{"compound": "BiO2", "space_group": "C2/c", "system": "-0.8% uniaxial strain along [100]", "expt.": "BiO2 (C2/c): a = 12.367, b = 5.118, c = 5.567 Å (powder diffraction, on the paper's own axes)", "method": "DFT (r2SCAN)", "a-axis length [angstrom]": 12.32, "lattice constant b [angstrom]": 5.176, "lattice constant c [angstrom]": 5.614, "crystal density [g/cm3]": 9.373, "average nearest-neighbor distance [angstrom]": 2.106, "smallest first-neighbour distance of bismuth [angstrom]": 2.080}
{"compound": "Mg3V2O8", "space_group": "Cmce", "system": "(100) in-plane biaxial strain of +1.5%, no out-of-plane cell relaxation", "method": "DFT (PBEsol)", "wavenumber of the lowest-lying optical phonon at the Brillouin zone centre (negative if imaginary) [cm-1]": 136.9, "average ε_∞": 3.767, "static refractive index n(0) averaged over directions": 1.941}
{"compound": "CdMg3ZnSTe4", "space_group": "Cm", "method": "DFT (r2SCAN)", "V/N [Å^3/atom]": 30.7}
{"compound": "CrNiF6", "space_group": "R-3", "method": "rMS-RPBEl", "calculated direct band gap [eV]": 0.550}
{"compound": "LiNCO", "space_group": "R-3", "method": "hybrid DFT (HSE06)", "calculated direct band gap [eV]": 6.488}
{"compound": "Sn3Si7", "space_group": "I-4m2", "system": "on the lattice of Ge3Si7", "method": "DFT (r2SCAN)", "calculated E_gap [eV]": 0.00}
{"compound": "Mg3BN3", "space_group": "P4/mmm", "method": "mBJ", "electron band mass [m₀]": 0.37}
{"compound": "Pt3Rh", "space_group": "Pm-3m", "system": "at p = 2 GPa", "method": "SCAN", "V/N [Å^3/atom]": 14.3}
{"compound": "Tl2HSBr", "space_group": "P21/m", "system": "+2% uniaxial strain along [100]", "method": "hybrid DFT (HSE06)", "calculated E_gap [eV]": 2.45}
{"compound": "TiAuIn2", "space_group": "P4/mmm", "method": "r2SCAN+SOC", "V/N [Å^3/atom]": 19.0}
{"compound": "Li2GeSe3", "space_group": "Imm2", "method": "BLYP", "m_h* (harmonic average over directions) [m₀]": 1.123, "G_H [GPa]": 12.35, "Young's modulus (Voigt–Reuss–Hill average) [GPa]": 31.95, "isotropic Poisson ratio (VRH)": 0.293, "aggregate compressional wave velocity V_P [km/s]": 3.469}
{"compound": "AuAlSe2", "space_group": "R-3m", "method": "DFT (r2SCAN)", "remark": "without LO-TO splitting", "highest-frequency Γ mode without LO–TO splitting [cm-1]": 370}
{"compound": "PbB2Se2S2", "space_group": "C2", "method": "PET-OMAD-S (machine-learned potential)", "V/N [Å^3/atom]": 20.1}
{"compound": "ScHfIr2", "space_group": "P4/mmm", "method": "DFT (PBEsol)", "a-axis length [angstrom]": 3.105, "lattice constant c [angstrom]": 6.924, "crystal density [g/cm3]": 15.12, "average nearest-neighbor distance [angstrom]": 2.791}
{"compound": "FrRbK2OBr2", "space_group": "I4mm", "method": "hybrid DFT (HSE06)", "electron band mass [m₀]": 0.37}
{"compound": "Pb2HgZn3Te6", "space_group": "P3m1", "method": "hybrid DFT (HSE06)", "calculated E_gap [eV]": 0.88}
{"compound": "Al2PSb", "space_group": "Pmc21", "system": "+0.5% biaxial strain in the (001) plane", "method": "DFT (PBEsol)", "calculated E_gap [eV]": 0.74}
{"compound": "FrRbAg2Te2", "space_group": "P-3m1", "system": "sheared by +2.25% between the [11-20] and [1-100] axes", "method": "hybrid DFT (HSE06)", "calculated direct band gap [eV]": 1.145, "energy difference ΔE with respect to the unstrained lattice [meV per atom]": 1.020, "τ [GPa]": 0.390}
{"compound": "PbGaAlS4", "space_group": "P4/nbm", "method": "hybrid DFT (HSE06)", "V/N [Å^3/atom]": 23.6}
{"compound": "Co4CuAgAl4", "space_group": "Pm", "method": "MS-B86bl", "total magnetic moment per atom [μB/atom]": 0.41}
{"compound": "Sc2MoB6", "space_group": "P6/mmm", "method": "DFT (PBEsol)", "remark": "without LO-TO splitting", "highest-frequency Γ mode without LO–TO splitting [cm-1]": 869}
{"compound": "MoN2", "space_group": "P6_3/mmc", "system": "uniaxial strain ∥ [1-100]: +2.4%", "method": "RS-DDH", "calculated direct band gap [eV]": 1.384}
{"compound": "LaLuAg2Cu2Zn6", "space_group": "Imm2", "system": "ε_biax = -0.8% in the (010) plane", "method": "DFT (PBEsol)", "remark": "without LO-TO splitting", "highest-frequency Γ mode without LO–TO splitting [cm-1]": 250}
{"compound": "ZrTi2O", "space_group": "Cmmm", "method": "MACE-MPA-0 (machine-learned potential)", "remark": "without LO-TO splitting", "highest-frequency Γ mode without LO–TO splitting [cm-1]": 377}